First-principles data

## cubic Te1 V3 (Pm-3n)
r2SCAN results
volume per atom: 14.6 Å^3/atom

## monoclinic Ga2 Mg2 O5 (P2)
r2SCAN results
volume per atom: 10.0 Å^3/atom

## InIrO (P1)
r2SCAN results
volume per atom: 15.0 Å^3/atom

## trigonal Cu3 Se5 W1 (P3)
r²SCAN+rVV10 results
volume per atom: 20.2 Å^3/atom

## orthorhombic Ir2 Ni1 (Immm)
r2SCAN results
volume per atom: 13.0 Å^3/atom

## monoclinic Pt3 Ru2 V5 (P2/m)
r2SCAN results
volume per atom: 14.0 Å^3/atom

## BaZrNbSe5 (P-1)
r2SCAN results
volume per atom: 29.2 Å^3/atom

## monoclinic Al5 Fe6 Nb1 (P2/m)
r2SCAN results
volume per atom: 12.8 Å^3/atom

## Ni2NbSi (P-3m1)
r2SCAN results
volume per atom: 12.4 Å^3/atom

## orthorhombic Bi1 C1 Ga1 O5 (Pnma)
r²SCAN+rVV10 results
volume per atom: 11.4 Å^3/atom

## MoCrNi6 (P4/mmm)
r2SCAN results
volume per atom: 11.3 Å^3/atom

## Ag3In(PO4)2 (C2/m)
r2SCAN results
volume per atom: 12.6 Å^3/atom

## hexagonal SiP2O7 (silicon pyrophosphate) (P63/m)
r2SCAN results
volume per atom: 11.6 Å^3/atom
experiment: SiP2O7 (P21/c): volume = 10.88 Å³/atom (diffraction)

## triclinic Cr2 Po1 Te2 (P-1)
r2SCAN results
volume per atom: 26.6 Å^3/atom

## monoclinic Sb1 Se4 Y1 (P21/m)
r²SCAN+rVV10 results
volume per atom: 26.9 Å^3/atom

## trigonal O9 Re1 Sr3 Ti2 (P-3m1)
r²SCAN+U results
volume per atom: 12.2 Å^3/atom

## tetragonal Ga1 Mn2 Ni1 (P4/nmm)
r2SCAN results
volume per atom: 12.9 Å^3/atom

## cubic BiPO4 (bismuth(III) phosphate) (P213)
r2SCAN results
volume per atom: 13.2 Å^3/atom
experiment: BiPO4 (P21/m): volume = 13.44 Å³/atom (diffraction)

## Y2SbO5 (P-1)
r²SCAN+rVV10 results
volume per atom: 13.7 Å^3/atom

## CsOsO4 (I41/a)
r2SCAN results
volume per atom: 21.4 Å^3/atom

## rhombohedral C1 N2 Ti2 V1 (R3m)
r2SCAN results
volume per atom: 9.4 Å^3/atom

## rhombohedral La3 Li1 Rh8 (R3m)
r2SCAN results
volume per atom: 18.1 Å^3/atom

## LaMn3AlN4 (P42/m)
HSE06 results
volume per atom: 12.5 Å^3/atom

## triclinic Al1 Au3 O4 (P-1)
r2SCAN results
volume per atom: 12.9 Å^3/atom